First-principles data

Crystal	Method	Calculated smallest direct band-gap energy E$_{g}$,dir [eV]	experimental value
zircon VLuO$_{4}$	rev-vdW-DF2	2.87	band gap = 3.87 eV (luminescence excitation spectra)